At the GGA-PBEsol level, huebnerite MnO4W (remark: without LO-TO splitting) shows a highest optical phonon frequency at Γ of 779 cm⁻¹. As measured, MnO4W (P2/c) has a highest zone-centre phonon of 885 cm⁻¹ (Raman scattering).
At the PET-OMAD, harmonic, on a structure that the potential relaxed and DFT didn't level, zinc blende HgTe (remark: without LO-TO splitting) shows a highest optical phonon frequency at Γ of 109 cm⁻¹. Experimentally, HgTe (zinc blende, F-43m) has a highest zone-centre phonon of 116 cm⁻¹ (film, 1.5 K, resonant Raman scattering).
According to AM05, wurtzite GaN (#186) (remark: without LO-TO splitting) has a highest optical phonon frequency at Γ of 678 cm⁻¹. Experimentally, it has a highest zone-centre phonon of 692 cm⁻¹ (300 K, inelastic x-ray scattering).
According to LAK, rock salt PbTe (remark: negative for an imaginary frequency, so the structure is unstable in this method; without LO-TO splitting) has a highest optical phonon frequency at Γ of -56 cm⁻¹. Experiment gives it a highest zone-centre phonon of 31.69 cm⁻¹ (300 K, zone-centre TO phonon).
According to HSEsol, tetragonal BiOI (P4/nmm) (remark: without LO-TO splitting) has a highest optical phonon frequency at Γ of 469 cm⁻¹.
At the r²SCAN+rVV10 level, rock salt LiH (remark: without LO-TO splitting) shows a highest optical phonon frequency at Γ of 614 cm⁻¹. When it is measured, the highest zone-centre phonon is 592 cm⁻¹ (zone-centre TO phonon).
According to vdW-DF-cx, cubic calcium fluoride (CaF$_2$) (#225) (remark: without LO-TO splitting) has a highest optical phonon frequency at Γ of 321 cm⁻¹. In the lab, it shows a highest zone-centre phonon of 320 cm⁻¹ (fluorite, Raman spectroscopy).
At the rVV10 level, zinc blende InAs (remark: without LO-TO splitting) shows a highest optical phonon frequency at Γ of 198 cm⁻¹. Experiment gives it a highest zone-centre phonon of 217 cm⁻¹ (at room temperature, by Raman scattering).
At the r²SCAN level, skutterudite CoAs3 (Im-3) (remark: without LO-TO splitting) shows a highest optical phonon frequency at Γ of 319 cm⁻¹.
At the PBE0 level, zircon-type ScPO$_4$ (#141) (remark: without LO-TO splitting) shows a highest optical phonon frequency at Γ of 1098 cm⁻¹.
At the DFT-LDA level, orthorhombic Ta$_3$N$_5$ (remark: without LO-TO splitting) shows a highest optical phonon frequency at Γ of 899 cm⁻¹. When Ta3N5 (orthorhombic Ta3N5, Cmcm) is measured, the highest zone-centre phonon is 910 cm⁻¹ (film, 300 K, Raman spectroscopy).
According to vdW-DF-cx, zircon-type ErPO$_4$ (remark: without LO-TO splitting) has a highest optical phonon frequency at Γ of 1041 cm⁻¹. When it is measured, the highest zone-centre phonon is 1058 cm⁻¹ (295 K, micro-Raman).
At the revPBE+D3 level, Ti$_3$GeC$_2$ MAX phase (remark: without LO-TO splitting) shows a highest optical phonon frequency at Γ of 699 cm⁻¹. As measured, it has a highest zone-centre phonon of 664 cm⁻¹ (highest Raman-active mode, A1g, Raman spectroscopy).
According to revPBE+D3, hexagonal V$_2$GeC (#194) (remark: without LO-TO splitting) has a highest optical phonon frequency at Γ of 709 cm⁻¹.
At the BLYP level, monoclinic zirconium sulfide (ZrS$_3$) (#11) (remark: it relaxed far from the starting structure; without LO-TO splitting) shows a highest optical phonon frequency at Γ of 500 cm⁻¹. In experiments on it, the highest zone-centre phonon is 525 cm⁻¹ (Raman).
At the MS2 level, O3-CoLiO2 (remark: without LO-TO splitting) shows a highest optical phonon frequency at Γ of 606 cm⁻¹. In the lab, it shows a highest zone-centre phonon of 595 cm⁻¹ (rhombohedral layered, Raman spectroscopy).
According to optB88-vdW, orthorhombic silver tungsten oxide (Ag$_2$WO$_4$) (#34) (remark: without LO-TO splitting) has a highest optical phonon frequency at Γ of 853 cm⁻¹. Measurements on Ag2WO4 (Fd-3m) find a highest zone-centre phonon of 912 cm⁻¹ (powder, micro-Raman).
At the vdW-DF3-opt2 level, tetragonal neodymium vanadium oxide (NdVO$_4$) (#141) (remark: without LO-TO splitting) shows a highest optical phonon frequency at Γ of 877 cm⁻¹. As measured, NdVO4 (I41/amd) has a highest zone-centre phonon of 871 cm⁻¹ (Raman).
According to BLYP, ilmenite NiTiO$_3$ (#148) (remark: without LO-TO splitting) has a highest optical phonon frequency at Γ of 639 cm⁻¹. Experimentally, NiTiO3 (R-3) has a highest zone-centre phonon of 705 cm⁻¹ (powder, Raman spectroscopy).
At the r²SCAN+D3 level, Ba2YCu3O7 (Pmmm) (remark: without LO-TO splitting) shows a highest optical phonon frequency at Γ of 587 cm⁻¹.
At the PET-OMat, harmonic, on a structure that the potential relaxed and DFT didn't level, inverse spinel NiFe2O4 (Imma) (remark: without LO-TO splitting) shows a highest optical phonon frequency at Γ of 674 cm⁻¹. Experiment gives NiFe2O4 (inverse spinel, Fd-3m) a highest zone-centre phonon of 704 cm⁻¹ (single crystal, 300 K, polarized Raman spectroscopy).
At the LAK level, chalcopyrite ZnSnP$_2$ (#122) (remark: without LO-TO splitting) shows a highest optical phonon frequency at Γ of 354 cm⁻¹.
At the revTPSS level, diamond cubic Si (#227) (remark: without LO-TO splitting) shows a highest optical phonon frequency at Γ of 513 cm⁻¹. When Si (Fd-3m) is measured, the highest zone-centre phonon is 520 cm⁻¹ (Raman scattering).
At the vdW-DF-cx level, honeycomb Na$_2$IrO$_3$ (remark: without LO-TO splitting) shows a highest optical phonon frequency at Γ of 538 cm⁻¹.
At the vdW-DF3-opt2 level, β-Cs$_2$SO$_4$ (remark: without LO-TO splitting) shows a highest optical phonon frequency at Γ of 1086 cm⁻¹.
According to r²SCAN+D3, perovskite NdGaO$_3$ (remark: without LO-TO splitting) has a highest optical phonon frequency at Γ of 707 cm⁻¹.
According to AM05, γ-CuI (remark: without LO-TO splitting) has a highest optical phonon frequency at Γ of 137 cm⁻¹. In the lab, it shows a highest zone-centre phonon of 126 cm⁻¹ (300 K, inelastic neutron scattering).
According to RPBE, ZnCr2O4 (Fd-3m) (remark: without LO-TO splitting) has a highest optical phonon frequency at Γ of 626 cm⁻¹. Experimentally, it has a highest zone-centre phonon of 688 cm⁻¹ (cubic spinel, single crystal, 300 K, Raman scattering).
At the HSEsol level, CsCl-type TlCl (remark: without LO-TO splitting) shows a highest optical phonon frequency at Γ of 46 cm⁻¹. In the lab, it shows a zone-centre TO phonon of 63 cm⁻¹ (infrared reflectivity oscillator fit).
At the revPBE level, rock salt NbC (#225) (remark: without LO-TO splitting) shows a highest optical phonon frequency at Γ of 508 cm⁻¹. Experiment gives it a zone-centre TO phonon of 17 THz, or 567 cm⁻¹ (zone-centre optical mode, TO and LO not distinguished).
According to RPBE, ZnCo2O4 (Fd-3m) (remark: without LO-TO splitting) has a highest optical phonon frequency at Γ of 654 cm⁻¹. In the lab, ZnCo2O4 (Fd-3m) shows a highest zone-centre phonon of 717.8 cm⁻¹ (film, resonance Raman).
According to optB88-vdW, zinc blende GaAs (#216) (remark: without LO-TO splitting) has a highest optical phonon frequency at Γ of 252 cm⁻¹. When GaAs (F-43m) is measured, the highest zone-centre phonon is 267.5 cm⁻¹ (zone-centre TO phonon).